Q: What does rVV10 give for NdOI (P4/nmm) (on the lattice of NdOAt)?
A: The net spin moment is 1.00 μB/atom.

Task: estimate the HSE result for Ba2ZnBi2 (Ibam) (-1.2% [010] uniaxial strain).
Answer: V/N 37.7 Å³ per atom
In the lab, unstrained Ba2ZnBi2 (Ibam) shows a volume of 36.96 Å³/atom (200 K, diffraction).

Task: estimate the optPBE-vdW result for LaRuSbO6 (P312).
Answer: V/N 14.2 Å³ per atom

Task: estimate the GGA-PBEsol result for Ba3ZnS4 (R-3c).
Answer: G_Hill 24.37 GPa, modulus of elasticity (Hill average) 62.00 GPa, C11 89.17 GPa, C12 29.92 GPa and C13 23.87 GPa

Q: What does DFT-LDA give for V4CrMn (P4/mmm)?
A: The density of states within about 0.2 eV of the Fermi energy is 0.808 states/eV per atom.

Q: What does HSE give for Pb5SnSe6 (P-3m1) ((11-20) biaxial strain, ε = +2%)?
A: The theoretical electronic band gap is 0.48 eV.

Task: estimate the r²SCAN result for Hg2Zn2S3Te (P4mm).
Answer: ΔE_f -0.27 eV atom⁻¹

Task: estimate the r²SCAN result for Cu2CdGeSeS3 (P1) (P1 ordering, 50% unlike pairs).
Answer: theoretical electronic band gap 0.43 eV